First-principles data

GLLB-SC gives scheelite-type CaMoO4 [I41/a] a calculated band gap of 5.47 eV. Experiment gives it a band gap of 4.5 eV (tetragonal scheelite, single crystal, optical absorption). TASK predicts that Al₃P₂Sb [I-4m2] has a calculated minimum direct band gap of 2.061 eV. DFT-LDA predicts that CuAu-type NbIr has a mean atomic volume of 15.2 Å3/atom. As measured, NbIr (P4/mmm) has a volume of 15.65 Å³/atom (diffraction). PET-OMat-S (machine-learned potential) predicts that KLiTe [P4/nmm] (ε_[001] = +1%, uniaxial) has a strain-induced change in total energy of 0.229 meV/atom and a σ_uniaxial (tensile > 0) of 0.233 GPa. PBEsol+D3 gives CsCl-type CsBr (under 8 GPa pressure) a directional harmonic mean hole mass ⟨1/mh*⟩⁻¹ of 0.685 mₑ. DFT (PBEsol) predicts that WGeC₂ [R3m] has a lowest optical-branch frequency at the BZ center (negative for an imaginary mode) of 89.75 cm-1. PBE+D3(BJ) predicts that 2H-SnS2 [P-3m1] (-1.5% biaxial strain in the (0001) plane) has a bulk modulus K of 39 GPa. In experiments on SnS2 (berndtite, P-3m1), the bulk modulus is 29 GPa (single crystal, isothermal, linear P-V fit to 5 GPa, static compression). r2SCAN meta-GGA predicts that Cu3Au-type PdCu₃ (+0.8% isotropic strain within the (001) plane) has a lowest optical-branch frequency at the BZ center (negative for an imaginary mode) of 143.7 cm-1. DFT (PBEsol) predicts that rock-salt ZrC [Fm-3m] has an intrinsic resistivity at 300 K of 16.1 μΩ·cm. As measured, ZrC (Fm-3m) has a resistivity of 42 μΩ cm (298 K). DFT-LDA gives ilmenite-type MgSnO3 [R-3] a calculated minimum direct band gap of 2.894 eV. DFT-LDA gives CsCl-type YZn (ε_[001] = +1.5%, uniaxial) a mean atomic volume of 20.9 Å3/atom. Measurements on unstrained YZn (Pm-3m) find a volume of 22.90 Å³/atom (diffraction). DFT (PBEsol) predicts that ScGaPAs [P3m1] has a Voigt–Reuss–Hill shear modulus of 12.40 GPa, a polycrystalline Young's modulus (Hill) of 34.99 GPa, an elastic modulus C11 of 91.01 GPa, an elastic modulus C12 of 49.82 GPa and an elastic modulus C13 of 57.03 GPa.